First-principles data

We ran LDA on TiZrSi2O8 (space group I-4m2) (on the lattice of HfZrSi2O8) and found that its calculated band gap is 2.18 eV. When GeSi3C4 (space group Cm) is calculated with PW91, the electron effective mass is 0.36 electron masses. When ordered W0.25Mo0.75Te2 (space group Pm) (+2% biaxial strain in the (001) plane) is calculated with LDA (VWN), the calculated band gap is 0.00 eV. When IrCu2Al3 (space group Fmm2) is calculated with GGA-PBE (remark: doubtful: it includes the strain energy of another functional's geometry), the formation energy is -0.23 eV per atom. We ran r²SCAN on Cd5HgSe3Te3 (space group Cm) (-0.5% uniaxial strain along [100]) and found that its volume is 32.1 Å³ per atom. When SrCaCd4Sb4 (space group P-3m1) (+1% biaxial strain in the (0001) plane) is calculated with GGA-PBEsol, the volume is 29.2 Å³ per atom. We ran rev-vdW-DF2 on a sheet of NbWS4 and found that its density of states within about 0.2 eV of the Fermi level is 0.476 states/eV per atom. We ran GGA-PBEsol on ReMoS3Se (space group P3m1) and found that its density of states within about 0.2 eV of the Fermi level is 0.401 states/eV per atom. When NaLiTa2O6 (space group R3) is calculated with GGA-PBE, the formation energy is -2.65 eV per atom. When In2AlAs3 (space group P3m1) (on the lattice of In2AlSb3) is calculated with SevenNet-l3i5+D3(BJ) (machine-learned potential), the elastic constant C44 is 19.38 GPa, the Poisson's ratio (Hill average) is 0.099, the longitudinal speed of sound in a polycrystal is 3.447 km/s, the transverse speed of sound in a polycrystal is 2.300 km/s and the elastic Debye temperature is 233.5 K. When In2GaAlO6 (space group P-6m2) is calculated with GGA-PBE, the static dielectric constant is 11.9. When Ta3Ru3P2 (space group Pm) is calculated with r²SCAN, the calculated band gap is 0.00 eV. When Ag2S (space group Pn-3m) is calculated with LDA, the volume is 24.3 Å³ per atom. Experimentally, Ag2S (P21/c) has a volume of 18.90 Å³/atom (diffraction). When B1 AgCl (+1.6% uniaxial strain along [001]) is calculated with MACE-MPA-0 (machine-learned potential), the energy relative to the unstrained cell is 0.164 meV/atom and the uniaxial stress, positive in tension is 0.143 GPa. We ran GGA-PBE on Sc2O3 (space group R-3c) and found that its lowest optical phonon at the zone centre (negative if imaginary) is 194.8 cm⁻¹, its mean electronic relative permittivity is 4.777, its long-wavelength refractive index (mean over directions) is 2.186 and its birefringence (extraordinary less ordinary index) is -0.083. When Sc2O3 (Ia-3) is measured, the electronic permittivity is 4 (square of refractive index) and the refractive index is 1.994 (at 589 nm). We ran GGA-PBEsol on BaSr2Sn3O9 (space group P4/mmm) (+0.8% uniaxial strain along [110]) and found that its calculated band gap is 1.05 eV. We ran GGA-PBEsol on Tl2Ga2SbBi3 (space group Pm) (-1.2% biaxial strain in the (001) plane) and found that its density of states within about 0.2 eV of the Fermi level is 0.471 states/eV per atom, its energy relative to the unstrained cell is 1.577 meV/atom and its mean in-plane stress, positive in tension is -0.693 GPa. We ran GGA-PBE on Pb2Au3Sb3O8 (space group R32) and found that its density is 9.743 g/cm³, its mean distance to the nearest neighbour is 2.277 Å, its lattice constant a is 8.932 Å, its lattice constant c is 11.09 Å and its mean distance from the Pb site to its 8 nearest neighbours is 2.754 Å. We ran GGA-PBE on AgInS2 (space group I-42d) (on the lattice of AgInSe2) and found that its lowest optical phonon at the zone centre (negative if imaginary) is 32.06 cm⁻¹. We ran GGA-PBE on PbAl2SnO6 (space group Imm2) and found that its density is 7.152 g/cm³, its mean distance to the nearest neighbour is 1.975 Å, its lattice constant a is 5.540 Å, its lattice constant b is 7.586 Å, its lattice constant c is 5.258 Å and its mean distance from the Sn site to its 5 nearest neighbours is 2.123 Å. When CdS (space group P6_3mc) is calculated with LDA, the hole mass (harmonic mean over directions) is 0.300 m_e. Experiment gives CdS (phase not stated) a hole mass of 0.8 m_e (weighted average). We ran optB88-vdW on Mg2ZnCl6 (space group C2/m) and found that its volume is 21.7 Å³ per atom. When TiF4 (space group I4/mmm) is calculated with LDA (remark: doubtful: it relaxed to a cell whose proportions differ from the given one's by over 8%), the volume is 11.1 Å³ per atom. We ran PBE0 on CuAu-ordered InGaSb2 (space group P-4m2) (remark: doubtful: the run may have ended in a false, metastable or unconverged electronic or spin state) and found that its calculated smallest direct gap is 0.376 eV. Experimentally, Ga0.5In0.5Sb (alloy, F-43m) has a band gap of 0.43 eV. When a sheet of Bi3SbTe6 (+2% biaxial strain in its plane) is calculated with HSE06@PBE, the electron affinity is 4.43 eV. We ran GGA-PBEsol on HfTi5N6 (space group P2/m) (-2.4% biaxial strain in the (001) plane) and found that its volume is 9.4 Å³ per atom. When PtHg2 (space group P4/mmm) (-1.5% uniaxial strain along [110]) is calculated with GGA-PBEsol (remark: without LO-TO splitting), the highest zone-center phonon is 170 cm⁻¹. When 4H-ZnS (started as P63mc) is calculated with GGA-PBE, the static dielectric constant is 9.3. In experiments on ZnS (F-43m), the static permittivity is 8.9 (300 K, oscillator fit to infrared reflectivity). When zinc-blende GaSb (space group F-43m) (+3% biaxial strain in the (001) plane) is calculated with vdW-DF2 (remark: without LO-TO splitting), the highest zone-center phonon is 171 cm⁻¹. In experiments on GaSb (F-43m), the highest zone-centre phonon is 226 cm⁻¹ (by Raman scattering, on a bulk sample). We ran GGA-PBE on Al3V3P8 (space group R3) and found that its magnetic moment is 0.57 μB per atom. When PtNiSi (space group Amm2) is calculated with LDA, the calculated band gap is 0.00 eV. When PtNiSi (P-62m) is measured, the band gap is 0 eV (metallic, no gap). When LaIr2 (space group Fd-3m) is calculated with WC, the volume is 18.7 Å³ per atom. Experiment gives LaIr2 (Fd-3m) a volume of 18.92 Å³/atom (diffraction).